According to PBE, CrTiN$_2$ (chromium titanium nitride) (space group R$\bar{3}$m, rhombohedral) has a B$_0$ of 269 GPa. According to HSE06, LiAgO$_2$ (lithium silver oxide) (space group C2/m, monoclinic) has a HSE06 bulk modulus of 77 GPa, a HSE06 shear modulus G of 31 GPa and a Young's modulus E from the HSE06 hybrid functional of 82 GPa. At the r²SCAN+U level, LiMoF$_4$ (lithium molybdenum fluoride) (space group P2/m, monoclinic) shows a net spin moment of 0.00 μB per atom. At the r²SCAN level, Na$_2$ZrSe$_3$ (sodium zirconium selenide) (space group C2/m, monoclinic) shows a G-modulus of 26 GPa and a tensile modulus of 64 GPa. At the r²SCAN level, TcO(SO4)·H2O (space group C2) shows a largest site-resolved magnetic moment of 1.54 Bohr magnetons and a saturation magnetic polarisation J$_s$ of 0.31 T. According to r²SCAN+rVV10, CsF$_3$OV (space group P4bm, tetragonal) has a crystal density of 4.47 g/cm^3 and an atomisation energy per atom of 4.97 eV per atom. At the HSE06 level, PtBiSb (platinum bismuth antimonide) (space group Pca2$_1$, orthorhombic) shows a theoretical E$_{gap}$ of 0.00 eV. According to r²SCAN+U, LiNiPO4 (space group Imma) has a largest site-resolved magnetic moment of 1.71 Bohr magnetons, a saturation magnetic polarisation J$_s$ of 0.00 T and an energetic preference for ferromagnetism over the lowest-lying alternative ordering of -10 meV per magnetic atom. In experiments on LiNiPO4 (olivine, Pnma), the ordered moment is 2.2 μB (for Ni). At the r²SCAN level, SrAl2UO6 (space group Pmn21) shows a mean atomic volume of 10.6 A^3/atom. At the HSEsol level, SrHg$_2$ZnO$_4$ (strontium mercury zinc oxide) (space group I222, orthorhombic) shows a theoretical E$_{gap}$ of 1.98 eV. According to r²SCAN, Hf$_4$O$_5$S$_3$ (space group R3, rhombohedral) has a crystal density of 8.46 g/cm^3, an energy above the lowest-energy combination of other phases of 108 meV per atom and an atomisation energy per atom of 6.99 eV per atom. At the G₀W₀@HSE06 level, La2Mn2O2S3 (space group I-4m2) (start: HSE06) shows a QP energy gap E$_g$ from HSE06-based G0W0 of 4.19 eV, a spin-conserving E$_g$^dir (G0W0/HSE06) of 4.23 eV, a CBM exchange splitting (G0W0, HSE06 starting point) of 0.00 eV and a splitting between majority- and minority-spin valence band edges in HSE06-based G0W0 of 0.00 eV. According to PBE, TlF$_3$ (thallium trifluoride) (space group Im$\bar{3}$, cubic) (without spin polarization) has a theoretical E$_{gap}$ of 1.60 eV. At the r²SCAN level, ZrBi (space group P63/mmc) shows a mean atomic volume of 27.4 A^3/atom. Experimentally, ZrBi (Cmcm) has a volume of 24.80 Å³/atom (293 K, diffraction). According to r²SCAN, Mg$_2$CdSb$_2$ (magnesium cadmium antimonide) (space group P$\bar{4}$m2, tetragonal) has a theoretical direct band gap of 1.15 eV. At the r²SCAN level, Li$_2$BaMg$_2$Si$_2$ (lithium barium magnesium silicide) (space group R$\bar{3}$m, rhombohedral) shows a mean atomic volume of 22.5 A^3/atom. Measurements on Li2BaMg2Si2 (R-3m) find a volume of 22.52 Å³/atom (293 K, diffraction). According to r²SCAN, Ta$_4$W$_5$Sn intermetallic (space group R$\bar{3}$m, rhombohedral) has a crystal density of 17.10 g/cm^3, an atomisation energy per atom of 7.51 eV per atom and a D(E$_F$) of 0.34 per eV per atom. At the r²SCAN level, Ba2AlAsO6 (space group Fm-3m) shows a net spin moment of 0.00 μB per atom. According to r²SCAN+rVV10, FO$_2$Sb (space group Pnnm, orthorhombic) has a crystal density of 5.80 g/cm^3 and an atomisation energy per atom of 4.10 eV per atom. At the r²SCAN level, AgCr$_2$S$_4$ (silver chromium sulfide) (space group R3m, rhombohedral) shows a crystal density of 4.45 g/cm^3, an energy above the lowest-energy combination of other phases of 72 meV per atom, an atomisation energy per atom of 3.82 eV per atom and a D(E$_F$) of 0.44 per eV per atom. According to r²SCAN, La$_2$Mn$_2$Co$_{15}$ intermetallic (space group R$\bar{3}$m, rhombohedral) has an E$_{form}$ of -0.02 eV per atom. According to r²SCAN+rVV10, PoO$_2$ (polonium dioxide) (space group Fm$\bar{3}$m, cubic) has an E$_{form}$ of -1.10 eV per atom. As measured, it has a formation enthalpy of -60 kcal/mol (298 K). At the HSE06 level, CsSO$_3$F (cesium fluorosulfate) (space group Cc, monoclinic) shows a mean atomic volume of 19.8 A^3/atom. According to r²SCAN, N$_5$NbSiY$_2$ (space group Ima2, orthorhombic) has an E$_{form}$ of -1.52 eV per atom. According to optB86b-vdW, LiHS·H$_2$O (space group Cmc2$_1$, orthorhombic) has a theoretical difference between the minimum direct gap and the fundamental band gap of the freestanding monolayer of 0.00 eV, a depth of the highest occupied state below the vacuum level in an isolated layer of 5.72 eV, a work function difference ΔΦ between the two faces of a free-standing layer of 0.00 eV, a theoretical bulk-to-monolayer band-gap widening of 0.02 eV and a 2D magnetization M$_{2D}$ of a freestanding layer of 0 μB per nm². At the PBE level, Cl$_2$Fe$_4$O$_8$Sr$_3$ (space group R$\bar{3}$, rhombohedral) shows a largest site-resolved magnetic moment of 3.17 Bohr magnetons, a saturation magnetic polarisation J$_s$ of 0.00 T and an energetic preference for ferromagnetism over the lowest-lying alternative ordering of -661 meV per magnetic atom. According to HSE06, Cu$_2$PtSe$_6$ (copper platinum selenide) (space group Pnnm, orthorhombic) has a theoretical direct band gap of 0.35 eV. According to PBEsol+DMFT at 600 K with a fixed double counting, AcNiO3 (space group Pm-3m) (double counting: fixed, kelvin: 600) has a minimum of the magnetic-ion character at the VBM and at the CBM (DMFT, 0 if gapless or if the gap is set by a wide band) of 0.0 %. At the r²SCAN+rVV10 level, Li$_2$CuAlP$_2$ (lithium copper aluminum phosphide) (space group P$\bar{4}$m2, tetragonal) shows a mean atomic volume of 15.2 A^3/atom. At the evGW0 level, MgSO$_4$ (magnesium sulphate) (space group P3$_1$21, trigonal) shows a theoretical E$_{gap}$ of 10.09 eV. At the r²SCAN level, RhAuCd$_2$ intermetallic (space group Fm$\bar{3}$m, cubic) shows a mean atomic volume of 17.3 A^3/atom. At the r²SCAN level, LiCrTaO4 (space group Imma) shows a crystal density of 6.12 g/cm^3, an energy above the lowest-energy combination of other phases of 161 meV per atom and an atomisation energy per atom of 6.01 eV per atom.